First-principles data

With DFT-r2SCAN, we obtain for LuPdIn (space group P-62m) (biaxially strained by +2% in the (0001) plane) a cell volume per atom of 21.1 Å³ per atom.

With DFT-PBEsol, we obtain for vacancy-ordered double perovskite cesium hexachlorostannate(IV) (space group Fm-3m) (biaxially strained by -3% in the (001) plane) a cell volume per atom of 29.7 Å³ per atom. In experiments on unstrained Cs2SnCl6 (Fm-3m), the volume is 30.77 Å³/atom (diffraction).

With PET-MAD-S 1.6 (machine-learned potential), we obtain for Ca3GeSe4 (space group Pm-3m) a cell volume per atom of 25.5 Å³ per atom.

Calculations on β-TaNO (ε_[100] = +0.75%, uniaxial) with DFT (LDA) yield a cell volume per atom of 10.5 Å³ per atom. When unstrained TaNO (P21/c) is measured, the volume is 10.76 Å³/atom (diffraction).